Computed values

Experiment gives Ta2C (P-3m1) a volume of 13.77 Å³/atom (293 K, diffraction). anti-CdI2-type tantalum hemicarbide was studied in PBEsol, where its mean atomic volume equals 13.6 Å^3/atom. As measured, unstrained TaC (Fm-3m) has a volume of 11.04 Å³/atom (diffraction). cubic tantalum monocarbide ((001) plane strained biaxially by -0.5%) was studied in SevenNet-l3i5 (machine-learned potential), where its mean atomic volume equals 11.2 Å^3/atom. Measurements on MgH2O2 (P-3m1) find a volume of 8.20 Å³/atom (diffraction). brucite MgH2O2 (P-3m1) was studied in r²SCAN+D4, where its mean atomic volume equals 7.8 Å^3/atom. Measurements on unstrained K1 Li1 Te1 (P4/nmm) find a volume of 30.12 Å³/atom (diffraction). K1 Li1 Te1 (P4/nmm) (uniaxial strain ∥ [001]: +1%) was studied in PBEsol, where its mean atomic volume equals 29.2 Å^3/atom.